When In4NAs2Bi (I-4, no. 82) is calculated with DFT (LDA) (remark: without LO-TO splitting), the highest optical phonon frequency at Γ is 463 1/cm. When LiSc2TaO6 (R3, no. 146) (+1.5% equibiaxial strain in (0001)) is calculated with DFT-PBEsol (remark: without LO-TO splitting), the highest optical phonon frequency at Γ is 722 1/cm. When AgCu5 (P4/mmm, no. 123) (pressurized to 5 GPa) is calculated with EAM (force field) (remark: without LO-TO splitting), the highest optical phonon frequency at Γ is 272 1/cm. When In2Al3PAs4 (I-4m2, no. 119) (pressurized to 8 GPa) is calculated with r2SCAN+D3(BJ) (remark: without LO-TO splitting), the highest optical phonon frequency at Γ is 456 1/cm. When BaTlS6I (P-6m2, no. 187) is calculated with DFT-PBEsol (remark: without LO-TO splitting), the highest optical phonon frequency at Γ is 622 1/cm. When Hg7Se6Te (R3m) (on the lattice of Cd7Se6Te) is calculated with DFT-PBEsol (remark: without LO-TO splitting), the highest optical phonon frequency at Γ is 182 1/cm. We ran MACE-MPA-0 (machine-learned potential) on AlIn3N4 (P-43m, no. 215) (fixed ScIn3N4 cell) (remark: without LO-TO splitting) and found that its highest optical phonon frequency at Γ is 545 1/cm. When La2NiGa (R3m) is calculated with MACE-MPA-0 (machine-learned potential) (remark: doubtful: it relaxed to a cell whose proportions differ from the given one's by over 8%; without LO-TO splitting), the highest optical phonon frequency at Γ is 162 1/cm. When Cu2ZnSiS2Te2 (C2) (-0.75% biaxial strain in the (001) plane) is calculated with DFT-r2SCAN (remark: without LO-TO splitting), the highest optical phonon frequency at Γ is 464 1/cm. When Be5STe4 (R3m) (+2% biaxial strain in the (10-10) plane) is calculated with GFN1-xTB (tight binding) (remark: without LO-TO splitting), the highest optical phonon frequency at Γ is 643 1/cm. We ran DFT-r2SCAN on zircon scandium vanadate (remark: without LO-TO splitting) and found that its highest optical phonon frequency at Γ is 938 1/cm. Measurements on it find a highest zone-centre phonon of 914.2 cm⁻¹ (powder, Raman). When Ga3P2As (I-4m2, no. 119) (-3% equibiaxial strain in (001), other strain components zero) is calculated with DFT-PBEsol (remark: without LO-TO splitting), the highest optical phonon frequency at Γ is 391 1/cm. We ran DFT-r2SCAN on K4SeSO6 (P3m1, no. 156) (remark: without LO-TO splitting) and found that its highest optical phonon frequency at Γ is 963 1/cm. We ran DFT-r2SCAN on RbBeCl3 (Cmc21, no. 36) (under uniaxial strain of +1.6% in the [001] direction) (remark: without LO-TO splitting) and found that its highest optical phonon frequency at Γ is 629 1/cm. We ran DFT (LDA) on chalcopyrite CuAlSe2 (I-42d) (+1.5% uniaxial strain along [110]) (remark: without LO-TO splitting) and found that its highest optical phonon frequency at Γ is 361 1/cm. When Ti2RhPtGe2 (P-6m2, no. 187) is calculated with DFT-HSE06 (remark: without LO-TO splitting), the highest optical phonon frequency at Γ is 281 1/cm. When Ag2SbOF5 (Imm2, no. 44) is calculated with DFT-PBEsol (remark: without LO-TO splitting), the highest optical phonon frequency at Γ is 710 1/cm. We ran DFT-HSE06 on Ca2InCuP2 (P-6m2) (remark: without LO-TO splitting) and found that its highest optical phonon frequency at Γ is 341 1/cm. When InGaSSe (P63mc, no. 186) ([1-100], [0001] shear strain component = +2.25%) is calculated with MACE-MPA-0+D3(BJ) (machine-learned potential) (remark: without LO-TO splitting), the highest optical phonon frequency at Γ is 286 1/cm. We ran DFT-r2SCAN on Mn2GaSi (P4/mmm, no. 123) (remark: doubtful; without LO-TO splitting) and found that its highest optical phonon frequency at Γ is 384 1/cm. When Zn6MgS6Se (R3m) is calculated with DFT-r2SCAN (remark: without LO-TO splitting), the highest optical phonon frequency at Γ is 384 1/cm. When rhombohedral LaCuO3 (under uniaxial strain of -1.2% in the [11-20] direction) is calculated with MACE-MPA-0 (machine-learned potential) (remark: without LO-TO splitting), the highest optical phonon frequency at Γ is 505 1/cm. We ran DFT-PBEsol on Si4GeSn3 (Pmm2, no. 25) (pressurized to 2 GPa) (remark: without LO-TO splitting) and found that its highest optical phonon frequency at Γ is 445 1/cm. We ran DFT-HSE06 on WPd3 (I4/mmm, no. 139) (pressurized to 10 GPa) (remark: without LO-TO splitting) and found that its highest optical phonon frequency at Γ is 250 1/cm.